Computed values

RuRh3Al4 in Pmmm was studied in r²SCAN, where its atomic volume equals 13.2 Å³/atom.

YNpGe2O8 in I-4m2 was studied in r²SCAN, where its atomic volume equals 13.0 Å³/atom.

Within r²SCAN, La3Rh3Ga in Cmcm is found to have an atomic volume of 22.7 Å³/atom.

Li2YMnSe4 in P2/m was studied in r²SCAN, where its atomic volume equals 21.1 Å³/atom.

Within r²SCAN, Ag3Ga2Al6 in R-3m is found to have an atomic volume of 16.4 Å³/atom.

Sc5NiAu4 in P4/mmm was studied in r²SCAN, where its atomic volume equals 18.6 Å³/atom.

When SrSi2 (I41/amd) is measured, the volume is 22.63 Å³/atom (diffraction). Within r²SCAN, α-ThSi2-type strontium disilicide is found to have an atomic volume of 22.8 Å³/atom.

In the lab, In (I4/mmm) shows a volume of 25.49 Å³/atom (diffraction). Within r²SCAN, bct indium is found to have an atomic volume of 26.3 Å³/atom.

In experiments on Rb4Hf3S14 (C2/c), the volume is 26.11 Å³/atom (153 K, diffraction). Rb4Hf3S14 in C2/c was studied in r2SCAN+rVV10, where its atomic volume equals 26.1 Å³/atom.

Within r²SCAN, Ti2Fe2RhIrAl2 in P-4m2 is found to have an atomic volume of 13.1 Å³/atom.

Within r²SCAN, Rb2RuOs3O12 in R-3m is found to have an atomic volume of 14.3 Å³/atom.

CaRuAs2 in P4/nmm was studied in r²SCAN, where its atomic volume equals 20.4 Å³/atom.